First-principles data

TiVP4O14 (P1), (001) plane strained biaxially by +2% by DFT (PBE) => largest spin moment on one atom 0.790 μB, energy relative to the unstrained cell 3.260 meV/atom, mean in-plane stress, positive in tension 2.169 GPa
cubic perovskite BaTiO3, initialized in Pm-3m symmetry by DFT (PBE) => theoretical smallest direct gap 1.897 eV; vs lab value: band gap 3.41 eV (thermal gap from high-temperature equilibrium conductivity (above 600 C), conductivity minimum vs PO2)
GeSiO4 (C2), (001) plane strained biaxially by +1.6% by DFT (PBE) => theoretical smallest direct gap 4.540 eV
CaPd2PAs (P4mm) by SevenNet-l3i5 (machine-learned potential) => bulk modulus 99 GPa
ZrSn2S3Se3 (P3m1) by HSE06 hybrid DFT => theoretical smallest direct gap 1.645 eV
In5PAs4 (R3m), +2.25% shear strain between [11-20] and [1-100] by PBE+D4 => energy relative to the unstrained cell 1.241 meV/atom, shear stress 0.652 GPa
MgSn2ZnO4 (P4/nmm), at 2 GPa by PBE+D3(BJ) => hole mass (harmonic mean over directions) 0.666 m_e
berthierite (FeSb2S4) (Pnma), -2.4% [100] uniaxial strain by DFT (PBEsol) (remark: doubtful: the gap is so narrow that the bands may be crossed or inverted) => theoretical smallest direct gap 0.355 eV
4H-SiC, -2% [0001] uniaxial strain by HSE06 hybrid DFT => theoretical band gap 3.11 eV; vs lab value: unstrained SiC (4H, P63mc): band gap 3.3 eV (approximate)
Cs2FeS2 (Ibam) by PET-OMat-S (machine-learned potential) => formation energy -0.84 eV per atom
KYTi2O6 (P4/mmm) by MACE-MPA-0 (machine-learned potential) => shear modulus (Hill average) 97.77 GPa, Young's modulus (Hill average) 248.8 GPa, elastic constant C11 306.0 GPa, elastic constant C12 108.7 GPa, elastic constant C13 115.3 GPa, elastic constant C33 355.0 GPa
Ca2NH (P-3m1), -1% [0001] uniaxial strain by PBE0 => theoretical band gap 3.25 eV
Au2Nb3S6Te (P-62m) by PET-OMAD-S (machine-learned potential) => lowest optical phonon at the zone centre (negative if imaginary) -32.40 cm⁻¹
zinc blende GaSb by r2SCAN meta-GGA (remark: without LO-TO splitting) => highest zone-center phonon 225 cm⁻¹; vs lab value: highest zone-centre phonon 226 cm⁻¹ (by Raman scattering, on a bulk sample)
Fe5Ni (P-6m2), on the lattice of Ru5Ni by r2SCAN meta-GGA => theoretical band gap 0.00 eV
cubic HfO2 (Fm-3m) by DFT (PBE) => shear modulus (Hill average) 113.0 GPa, Young's modulus (Hill average) 295.0 GPa, elastic constant C11 563.8 GPa, elastic constant C12 96.25 GPa, elastic constant C44 66.23 GPa; vs lab value: HfO2 (P21/c): shear modulus 109.2 GPa (powder, sonic resonance at room temperature); HfO2 (monoclinic, P21/c): Young's modulus 246 GPa (ceramic, 298 K)